First-principles data

Compound & Space group & Case & lab value & Theory & Remark & Result \\
\hline
LuCuO2 & R-3m & (01-15) surface, ending in half a plane of LuO2 over Cu, from the bulk band edges & - & r2SCAN & - & electron affinity 2.57 eV \\
bixbyite indium(III) oxide & - & H interstitial next to Ga incorporated on the In sublattice & - & HSE06 & shallow levels aren't counted & only stable charge 1 e \\
NdBi2O4Cl & P4/mmm & (001) surface, ending in half a plane of Cl over Bi, from the bulk band edges & - & r2SCAN & 4f levels left out & ionization potential 7.08 eV \\
In3(PO4)2 & I-43d & (110) surface, ending in half a plane of O over O (out of PO3), half a plane of In2P2O4, PO2 (out of PO3), half a plane of O and In4O2, from the bulk band edges & - & r2SCAN & - & ionization potential 7.63 eV \\
monoclinic ZrO2 & P21/c & Sr on Zr's site next to a vacancy of O & - & r2SCAN & the host may rearrange around Sr_Zr–v_O(+2) & transition level above valence band (+2/0) 0.11 eV \\
Ba₃InO & Pm3̄m, no. 221 & (100) face, outermost layer BaIn, subsurface Ba₂O & - & r2SCAN+rVV10 & - & work function 2.75 eV \\
Rb2Sb2Se3S & P1 & N on Se's site, site 1a at 0.8 0.63 0.46, in the growth that favours it most & - & r2SCAN+rVV10 with HSE06 band edges & further charges may be stable & formation energy with Fermi level in mid gap 2.66 eV \\
Al4SnO7 & Pmn21 & interstitial H, in the growth that favours it most & - & r2SCAN with HSE06 band edges & - & formation energy with Fermi level at valence band top (charge +1) -1.38 eV; formation energy with Fermi level at valence band top (charge -1) 5.16 eV \\
NaSn2As2 & R-3m & - & band gap 0 eV (metallic, no gap) & r2SCAN+rVV10 & - & calculated band gap 0.00 eV \\
double perovskite Ba₂ScTaO₆ & Fm3̄m, no. 225 & antisite Ta on the Sc sublattice & - & r2SCAN with HSE06 band edges & - & unpaired electrons (charge +2) 0.00; unpaired electrons (charge +1) 1 \\
Mo₂Ga₂C & P6₃/mmc, no. 194 & (101̄0) face, outermost layer Ga (out of MoGa), subsurface Mo (out of MoGa) and C & - & r2SCAN & - & work function 4.28 eV \\
LuNb₀.₁Ta₀.₉O₄ & C2/c, no. 15 & configurationally random alloy & - & HSE06 & - & calculated band gap with spin-orbit coupling 5.38 eV \\